* SrO2 [I4/mmm]: DFT (PBEsol) calculated band gap 2.75 eV
* hexagonal beryllium aluminum silicate (Be<sub>3</sub>Al<sub>2</sub>Si<sub>6</sub>O<sub>18</sub>) [P6/mcc, #192]: optB88-vdW calculated band gap 5.20 eV [lab value: band gap 8.9 eV (single crystal, 300 K, estimate from VUV reflection and luminescence excitation spectra)]
* monticellite (calcium magnesium orthosilicate): revPBE calculated band gap 4.69 eV
* orthorhombic silicon diselenide: B3LYP (remark: it relaxed far from the starting structure) calculated band gap 3.89 eV [lab value: SiSe2 (phase not stated): band gap 2.4 eV]
* orthorhombic KY(TeO<sub>3</sub>)<sub>2</sub> [Pnma, #62]: PBE0 calculated band gap 5.15 eV
* cobalt triantimonide skutterudite: r²SCAN+D3 calculated band gap 0.49 eV [lab value: band gap 0.2 eV (skutterudite, approximate)]
* ZnAs [Pbca], on the r2SCAN structure: evGW0 calculated band gap 0.93 eV [lab value: band gap 0.9 eV (diffuse reflectance)]
* monoclinic RbBa<sub>2</sub>P<sub>5</sub>O<sub>15</sub> [Pc, #7], on the r2SCAN structure: DD-RSH-CAM with spin-orbit coupling calculated band gap 9.97 eV
* AuSe [C2/m]: optB86b-vdW calculated band gap 0.00 eV [lab value: band gap 0.7 eV (β, bulk)]
* monoclinic hexaindium heptasulfide (In<sub>6</sub>S<sub>7</sub>) [P2<sub>1</sub>/m, #11], on the r2SCAN structure: PBEsol with ACBN0's U's calculated band gap 0.26 eV [lab value: band gap 0.93 eV (optical band-edge spectroscopy)]
* SrBi2O6 [P-31m]: hybrid DFT (HSE06) calculated band gap 2.89 eV [lab value: optical gap 2.0 eV (diffuse reflectance)]
* Na3Li(SO4)2·6H2O [R3c]: PBE+D3 calculated band gap 5.33 eV